Computed values

crystal, symmetry, system, functional, remark, result, expt.
alpha-BaZn2As2, -, single point on the r2SCAN geometry, r2SCAN0, -, computed Eg 1.6 eV, "BaZn2As2 (tetragonal ThCr2Si2-type (beta), I4/mmm): band gap 0.23 eV (ceramic, four-probe dc conductivity)"
YTe3, No. 63, -, optB86b-vdW, -, unit-cell edge length a 4.319 Å; b-axis length 25.604 Å; c 4.327 Å, -
SrHI3O9, No. 14, -, DFT (PBEsol), -, formation energy -0.9 eV/atom, -
CePt, No. 63, -, LAK, -, formation energy -1.3 eV/atom, "formation enthalpy -207.6 kJ/mol (298 K, high temperature calorimetry)"
chalcopyrite CdGeAs2, -, -, BLYP, -, bulk modulus 43 GPa, bulk modulus 69.7 GPa
Ba3Tb2P4S16, No. 60, single point on the r2SCAN geometry, CAM-B3LYP, 4f levels left out, "computed smallest direct band-gap energy Eg,dir 6.32 eV", -
black orthorhombic CsPbI3, -, -, DFT (PBE), -, cell volume per atom 50 Å^3/atom, "volume 44.51 Å³/atom (295 K, diffraction)"
antifluorite Mg2Pb, -, -, "PET-MAD (a learned potential that was trained on r2SCAN), at its own relaxed structure and not DFT's", -, cell volume per atom 27 Å^3/atom, "volume 26.38 Å³/atom (293 K, diffraction)"
cubic CoO, No. 225, -, B3LYP, without LO-TO splitting, ω_max(Γ) 315 1/cm, "highest zone-centre phonon 336 cm⁻¹ (at room temperature, by infrared reflectivity, on a single crystal)"
PrLuSe3, No. 63, -, BLYP, -, cell volume per atom 28 Å^3/atom, "volume 25.67 Å³/atom (193 K, diffraction)"
SrCrO4, P21/c, -, SCAN, -, cell volume per atom 14 Å^3/atom, volume 14.26 Å³/atom (diffraction)
2H-SnS2, No. 164, r2SCAN+rVV10 optimized structure, hybrid DFT (HSE06), -, "computed smallest direct band-gap energy Eg,dir 2.74 eV", "smallest direct gap 2.88 eV (CdI2 type, single crystal, forbidden direct transitions, optical absorption)"